DFT results

crystal	symmetry	method	remark	result	measured
calcium ferrite-type CaAl2O4	Pnma	DFT (r2SCAN)	-	BTE-calculated LTC along the a axis at 300 K using r2SCAN 10.60 W/(m K); κ$_{ph}$(300 K) parallel to b from the Peierls–Boltzmann equation at the r²SCAN level 22.20 W/(m K); lattice thermal conductivity along the c axis at 300 K (BTE, r2SCAN) 9.71 W/(m K); phonon mean free path at 50% cumulative lattice thermal conductivity at 300 K (BTE, r2SCAN) 19.9 nm; Tr(κ$_{L}$)/3 of the isotopically pure material at 300 K (BTE, r2SCAN functional) 14.34 W/(m K); four-phonon contribution to the total scattering rate of heat-carrying phonons at 300 K (BTE, r2SCAN) 3.4 %	-
Zn2PN3	Cmc21	DFT (r2SCAN)	-	BTE-calculated LTC along the a axis at 300 K using r2SCAN 29.61 W/(m K); κ$_{ph}$(300 K) parallel to b from the Peierls–Boltzmann equation at the r²SCAN level 26.88 W/(m K); lattice thermal conductivity along the c axis at 300 K (BTE, r2SCAN) 33.73 W/(m K); phonon mean free path at 50% cumulative lattice thermal conductivity at 300 K (BTE, r2SCAN) 335.0 nm; Tr(κ$_{L}$)/3 of the isotopically pure material at 300 K (BTE, r2SCAN functional) 31.48 W/(m K); four-phonon contribution to the total scattering rate of heat-carrying phonons at 300 K (BTE, r2SCAN) 5.3 %	-
Sr$_{3}$Ga$_{2}$As$_{4}$	C2/c	r2SCAN+rVV10	-	BTE-calculated LTC along the a axis at 300 K using r2SCAN 1.83 W/(m K); κ$_{ph}$(300 K) parallel to b from the Peierls–Boltzmann equation at the r²SCAN level 2.00 W/(m K); lattice thermal conductivity along the c axis at 300 K (BTE, r2SCAN) 1.57 W/(m K); phonon mean free path at 50% cumulative lattice thermal conductivity at 300 K (BTE, r2SCAN) 31.7 nm; Tr(κ$_{L}$)/3 of the isotopically pure material at 300 K (BTE, r2SCAN functional) 1.80 W/(m K); four-phonon contribution to the total scattering rate of heat-carrying phonons at 300 K (BTE, r2SCAN) 8.0 %	-
K$_{2}$SiN$_{2}$	Ibam	DFT (r2SCAN)	-	BTE-calculated LTC along the a axis at 300 K using r2SCAN 1.46 W/(m K); κ$_{ph}$(300 K) parallel to b from the Peierls–Boltzmann equation at the r²SCAN level 1.21 W/(m K); lattice thermal conductivity along the c axis at 300 K (BTE, r2SCAN) 18.28 W/(m K); phonon mean free path at 50% cumulative lattice thermal conductivity at 300 K (BTE, r2SCAN) 12.1 nm; Tr(κ$_{L}$)/3 of the isotopically pure material at 300 K (BTE, r2SCAN functional) 7.32 W/(m K); four-phonon contribution to the total scattering rate of heat-carrying phonons at 300 K (BTE, r2SCAN) 9.9 %	-
tetradymite-type Sb2Te2Se	R-3m	r2SCAN+rVV10	-	BTE-calculated LTC along the a axis at 300 K using r2SCAN 2.54 W/(m K); κ$_{ph}$(300 K) parallel to b from the Peierls–Boltzmann equation at the r²SCAN level 2.54 W/(m K); lattice thermal conductivity along the c axis at 300 K (BTE, r2SCAN) 0.68 W/(m K); phonon mean free path at 50% cumulative lattice thermal conductivity at 300 K (BTE, r2SCAN) 21.0 nm; Tr(κ$_{L}$)/3 of the isotopically pure material at 300 K (BTE, r2SCAN functional) 1.93 W/(m K); four-phonon contribution to the total scattering rate of heat-carrying phonons at 300 K (BTE, r2SCAN) 9.5 %	-
Y$_{5}$CuTe$_{4}$	I4/m	r2SCAN+rVV10	without scattering by electrons; metallic, and in good metals electrons carry most of the heat; the lattice part leaves out scattering by electrons, so may be too high	BTE-calculated LTC along the a axis at 300 K using r2SCAN 6.40 W/(m K); κ$_{ph}$(300 K) parallel to b from the Peierls–Boltzmann equation at the r²SCAN level 6.40 W/(m K); lattice thermal conductivity along the c axis at 300 K (BTE, r2SCAN) 11.07 W/(m K); Tr(κ$_{L}$)/3 of the isotopically pure material at 300 K (BTE, r2SCAN functional) 8.09 W/(m K); maximum directional lattice thermal conductivity at 300 K from the Boltzmann transport equation with r2SCAN 11.07 W/(m K)	-
CaSc$_{9}$ZrO$_{15}$(BO$_{3}$)	P6$_{3}$/m	DFT (r2SCAN)	-	BTE-calculated LTC along the a axis at 300 K using r2SCAN 2.26 W/(m K); κ$_{ph}$(300 K) parallel to b from the Peierls–Boltzmann equation at the r²SCAN level 2.26 W/(m K); lattice thermal conductivity along the c axis at 300 K (BTE, r2SCAN) 3.55 W/(m K); phonon mean free path at 50% cumulative lattice thermal conductivity at 300 K (BTE, r2SCAN) 10.8 nm; Tr(κ$_{L}$)/3 of the isotopically pure material at 300 K (BTE, r2SCAN functional) 2.71 W/(m K); four-phonon contribution to the total scattering rate of heat-carrying phonons at 300 K (BTE, r2SCAN) 11.5 %	-
Sc2TiO5	Cmc21	DFT (r2SCAN)	-	BTE-calculated LTC along the a axis at 300 K using r2SCAN 9.60 W/(m K); κ$_{ph}$(300 K) parallel to b from the Peierls–Boltzmann equation at the r²SCAN level 7.75 W/(m K); lattice thermal conductivity along the c axis at 300 K (BTE, r2SCAN) 9.47 W/(m K); phonon mean free path at 50% cumulative lattice thermal conductivity at 300 K (BTE, r2SCAN) 51.1 nm; Tr(κ$_{L}$)/3 of the isotopically pure material at 300 K (BTE, r2SCAN functional) 8.95 W/(m K); four-phonon contribution to the total scattering rate of heat-carrying phonons at 300 K (BTE, r2SCAN) 7.5 %	-
Cs$_{2}$Li$_{2}$GeO$_{4}$	P$\bar{1}$	DFT (r2SCAN)	-	BTE-calculated LTC along the a axis at 300 K using r2SCAN 1.29 W/(m K); κ$_{ph}$(300 K) parallel to b from the Peierls–Boltzmann equation at the r²SCAN level 1.18 W/(m K); lattice thermal conductivity along the c axis at 300 K (BTE, r2SCAN) 0.79 W/(m K); phonon mean free path at 50% cumulative lattice thermal conductivity at 300 K (BTE, r2SCAN) 15.0 nm; Tr(κ$_{L}$)/3 of the isotopically pure material at 300 K (BTE, r2SCAN functional) 1.08 W/(m K); four-phonon contribution to the total scattering rate of heat-carrying phonons at 300 K (BTE, r2SCAN) 12.2 %	-
sulvanite copper niobium sulfide	P$\bar{4}$3m	DFT (r2SCAN)	-	BTE-calculated LTC along the a axis at 300 K using r2SCAN 4.24 W/(m K); κ$_{ph}$(300 K) parallel to b from the Peierls–Boltzmann equation at the r²SCAN level 4.24 W/(m K); lattice thermal conductivity along the c axis at 300 K (BTE, r2SCAN) 4.24 W/(m K); phonon mean free path at 50% cumulative lattice thermal conductivity at 300 K (BTE, r2SCAN) 51.7 nm; Tr(κ$_{L}$)/3 of the isotopically pure material at 300 K (BTE, r2SCAN functional) 4.27 W/(m K); four-phonon contribution to the total scattering rate of heat-carrying phonons at 300 K (BTE, r2SCAN) 9.6 %	thermal conductivity 2.71 W/(m K) (polycrystal, 323 K, laser flash)
CsLiZnS$_{2}$	I$\bar{4}$m2	r2SCAN+rVV10	-	BTE-calculated LTC along the a axis at 300 K using r2SCAN 4.03 W/(m K); κ$_{ph}$(300 K) parallel to b from the Peierls–Boltzmann equation at the r²SCAN level 4.03 W/(m K); lattice thermal conductivity along the c axis at 300 K (BTE, r2SCAN) 2.39 W/(m K); phonon mean free path at 50% cumulative lattice thermal conductivity at 300 K (BTE, r2SCAN) 28.3 nm; Tr(κ$_{L}$)/3 of the isotopically pure material at 300 K (BTE, r2SCAN functional) 3.54 W/(m K); four-phonon contribution to the total scattering rate of heat-carrying phonons at 300 K (BTE, r2SCAN) 12.5 %	-
alpha-germanium selenide	-	r2SCAN+D4	-	BTE-calculated LTC along the a axis at 300 K using r2SCAN 1.46 W/(m K); κ$_{ph}$(300 K) parallel to b from the Peierls–Boltzmann equation at the r²SCAN level 9.37 W/(m K); lattice thermal conductivity along the c axis at 300 K (BTE, r2SCAN) 3.80 W/(m K); four-phonon contribution to the total scattering rate of heat-carrying phonons at 300 K (BTE, r2SCAN) 11.3 %; phonon mean free path at 50% cumulative lattice thermal conductivity at 300 K (BTE, r2SCAN) 25.1 nm; Tr(κ$_{L}$)/3 of the isotopically pure material at 300 K (BTE, r2SCAN functional) 5.13 W/(m K)	thermal conductivity 1.8 W/(m K) (polycrystal, 300 K), thermal conductivity 2.5 W/(m K) (300 K)
In$_{7}$GaO$_{12}$	C2/c	DFT (r2SCAN)	-	BTE-calculated LTC along the a axis at 300 K using r2SCAN 8.75 W/(m K); κ$_{ph}$(300 K) parallel to b from the Peierls–Boltzmann equation at the r²SCAN level 9.05 W/(m K); lattice thermal conductivity along the c axis at 300 K (BTE, r2SCAN) 9.07 W/(m K); phonon mean free path at 50% cumulative lattice thermal conductivity at 300 K (BTE, r2SCAN) 95.3 nm; Tr(κ$_{L}$)/3 of the isotopically pure material at 300 K (BTE, r2SCAN functional) 9.15 W/(m K); four-phonon contribution to the total scattering rate of heat-carrying phonons at 300 K (BTE, r2SCAN) 2.8 %	-
GeSi$_{3}$O$_{8}$	P3$_{2}$21	DFT (r2SCAN)	-	BTE-calculated LTC along the a axis at 300 K using r2SCAN 3.08 W/(m K); κ$_{ph}$(300 K) parallel to b from the Peierls–Boltzmann equation at the r²SCAN level 3.08 W/(m K); lattice thermal conductivity along the c axis at 300 K (BTE, r2SCAN) 6.92 W/(m K); phonon mean free path at 50% cumulative lattice thermal conductivity at 300 K (BTE, r2SCAN) 39.8 nm; Tr(κ$_{L}$)/3 of the isotopically pure material at 300 K (BTE, r2SCAN functional) 4.43 W/(m K); four-phonon contribution to the total scattering rate of heat-carrying phonons at 300 K (BTE, r2SCAN) 30.8 %	-
open-framework silicon (Si24)	-	DFT (r2SCAN)	-	BTE-calculated LTC along the a axis at 300 K using r2SCAN 92.00 W/(m K); κ$_{ph}$(300 K) parallel to b from the Peierls–Boltzmann equation at the r²SCAN level 65.42 W/(m K); lattice thermal conductivity along the c axis at 300 K (BTE, r2SCAN) 35.68 W/(m K); phonon mean free path at 50% cumulative lattice thermal conductivity at 300 K (BTE, r2SCAN) 308.7 nm; Tr(κ$_{L}$)/3 of the isotopically pure material at 300 K (BTE, r2SCAN functional) 67.08 W/(m K); four-phonon contribution to the total scattering rate of heat-carrying phonons at 300 K (BTE, r2SCAN) 7.0 %	Si (Fd-3m): thermal conductivity 150 W/(m K) (bulk); Si (diamond cubic, Fd-3m): thermal conductivity 150 W/(m K) (300 K)
Ga$_{4}$AsP$_{3}$	Amm2	r2SCAN+rVV10	-	BTE-calculated LTC along the a axis at 300 K using r2SCAN 52.11 W/(m K); κ$_{ph}$(300 K) parallel to b from the Peierls–Boltzmann equation at the r²SCAN level 46.11 W/(m K); lattice thermal conductivity along the c axis at 300 K (BTE, r2SCAN) 44.06 W/(m K); phonon mean free path at 50% cumulative lattice thermal conductivity at 300 K (BTE, r2SCAN) 418.5 nm; Tr(κ$_{L}$)/3 of the isotopically pure material at 300 K (BTE, r2SCAN functional) 49.21 W/(m K); four-phonon contribution to the total scattering rate of heat-carrying phonons at 300 K (BTE, r2SCAN) 9.5 %	-